DFT results

Task: estimate the LAK result for Ge2O3 (P21/c).
Answer: calculated band gap 2.4 eV

Q: What does r2SCAN meta-GGA give for Zr2Ti2CoIrSi4 (C222)?
A: The calculated band gap is 0.0 eV.

Task: estimate the HISS result for TaTi3 (I4/mmm).
Answer: calculated band gap 0.0 eV
Measurements on TaTi3 (phase not stated) find a band gap of 0 eV (a metal, no gap).

Q: What does WC give for FeNi2Se4 (C2/m)?
A: The calculated band gap is 0.0 eV.
Experiment gives it a band gap of 0 eV (metallic, no gap).

Task: estimate the HSE06 hybrid DFT result for Ca3W2O9 (R-3m).
Answer: calculated band gap 3.8 eV

Q: What does HSE12s give for GeSiC (P3m1) (at a pressure of 12 GPa)?
A: The calculated band gap is 0.0 eV.

Task: estimate the r2SCAN meta-GGA result for BeMg4Se5 (I-4).
Answer: calculated band gap 3.5 eV

Q: What does HSE06 hybrid DFT give for ordered Sr0.5Ca0.5AuAl (P-3m1) (constrained to the SrCaAu2Ga2 lattice)?
A: The calculated band gap is 0.0 eV.

Q: What does PBEsol+D3(BJ) give for BaCaS2 (P63/mmc)?
A: The calculated band gap is 1.8 eV.

Task: estimate the mBEEF result for HfTaB4 (P6/mmm).
Answer: calculated band gap 0.0 eV

Q: What does HSE06 hybrid DFT give for ordered RbLiTe0.5Se0.5 (Imma) (+2% axial strain in the [001] direction)?
A: The calculated band gap is 3.0 eV.

Q: What does DD-r2SCANH give for KYTe2 (R-3m)?
A: The calculated band gap is 2.5 eV.

Q: What does HSE06 hybrid DFT give for Ba2WO5 (Pnma) (+2.4% uniaxial strain along [100])?
A: The calculated band gap is 4.3 eV.
In experiments on unstrained Ba2WO5 (Pnma), the band gap is 3.9 eV (powder, UV-vis diffuse reflectance).

Task: estimate the HISS result for Ba2BiSbO6 (R-3) (constrained to the Sr2BiSbO6 lattice).
Answer: calculated band gap 3.7 eV

Task: estimate the HSE06 hybrid DFT result for ordered GaP0.5As0.5 (P3m1).
Answer: calculated band gap 1.7 eV
In experiments on GaP0.5As0.5 (alloy, F-43m), the band gap is 2.0 eV (300 K).

Task: estimate the HSE03 result for RbLiZnF6 (P312).
Answer: calculated band gap 0.0 eV

Q: What does B1WC give for SrSnSSe (Pmm2)?
A: The calculated band gap is 1.0 eV.

Q: What does HSE06 hybrid DFT give for CoPdAgIn (Pmmm) (+4.5% shear strain between [001] and [010])?
A: The calculated band gap is 0.0 eV.

Q: What does WC give for PbSn2Te3 (Immm) (remark: doubtful: the gap is so narrow that the bands may be crossed or inverted)?
A: The calculated band gap is 0.1 eV.

Q: What does HSE06 hybrid DFT give for GaO (Imm2) (+1% axial strain in the [010] direction)?
A: The calculated band gap is 2.8 eV.

Task: estimate the HSE12s result for Rh3PtAl4 (Pmmm).
Answer: calculated band gap 0.0 eV

Q: What does HSE06 hybrid DFT give for Sr3Al (P4/mmm)?
A: The calculated band gap is 0.0 eV.

Q: What does sX-LDA give for CaLaRhPt (Amm2)?
A: The calculated band gap is 0.0 eV.

Task: estimate the DD-RSH-CAM result for β-Mg2P2O7.
Answer: calculated band gap 10.1 eV

Q: What does HSE06 hybrid DFT give for monoclinic Li2CO3?
A: The calculated band gap is 7.2 eV.
As measured, it has an optical gap of 7.5 eV (roughly, between 7.1 and 7.6 eV by the onset's assumed shape, at 295 K, by reflection electron energy loss spectroscopy).

Task: estimate the GW (G0W0@r2SCAN) result for Li2H4O2BrI (Pmm2) (-0.5% axial strain in the [001] direction).
Answer: calculated band gap 6.6 eV

Q: What does HSE06 hybrid DFT give for BaPdInGa (R3m)?
A: The calculated band gap is 0.0 eV.

Task: estimate the GW (G0W0@r2SCAN) result for Rb2LiScCl6 (Fm-3m).
Answer: calculated band gap 7.2 eV

Task: estimate the DFT (PBEsol) result for Co2N (Pnnm) (+2.4% biaxial strain in (001), no Poisson relaxation).
Answer: calculated band gap 0.0 eV

Task: estimate the DFT (PBEsol) result for Ag2PbTiS2Se2 (C2).
Answer: calculated band gap 0.0 eV

Q: What does HSEsol give for Co2InGe2 (P-3m1)?
A: The calculated band gap is 0.0 eV.

Task: estimate the PBEsol0 result for ordered Sc0.5In0.5N (R3m).
Answer: calculated band gap 2.5 eV